gallium(III) nitride ((0001)-plane biaxial strain: -2%) was studied in PET-OMat-S (machine-learned potential), where its volume equals 11.4 Å³/atom. In the lab, unstrained GaN (P63mc) shows a volume of 11.52 Å³/atom (diffraction).

Within PBE, Sn3SiO8 (Cmmm) is found to have a volume of 11.4 Å³/atom.

Within MACE-MPA-0 (machine-learned potential), LiFeS2 (lithium iron sulfide) (P-3m1) is found to have a volume of 14.3 Å³/atom.

Within r2SCAN, K2Br3 (potassium bromide) (R-3c) (at 6 GPa) is found to have a volume of 27.5 Å³/atom.

Within PBE, LaCo4Ni6Ge2 (lanthanum cobalt nickel germanide) (P4/nmm) is found to have a volume of 13.0 Å³/atom.

Within PBE+D2, Ni2AsSb (P-6m2) (at 8 GPa) is found to have a volume of 14.8 Å³/atom.

InPbSi (indium lead silicide) (P6_3/mmc) (at 0.5 GPa) was studied in SCAN, where its volume equals 24.0 Å³/atom.

In3TlSb2Bi2 (Cm) was studied in PBEsol, where its volume equals 36.8 Å³/atom.

Zr2MoRu3Si3 (Amm2) was studied in PET-OMat-S (machine-learned potential), where its volume equals 15.4 Å³/atom.

Within PBEsol, GeSi3O8 (C2) is found to have a volume of 14.7 Å³/atom.

NaLiSO (P3m1) was studied in r2SCAN, where its volume equals 16.4 Å³/atom.

Within PET-MAD-S 1.6 (machine-learned potential), C (Fd-3m) (+4.5% uniaxial strain along [001]) is found to have a volume of 5.8 Å³/atom. In the lab, unstrained C (Fd-3m) shows a volume of 5.67 Å³/atom (diffraction).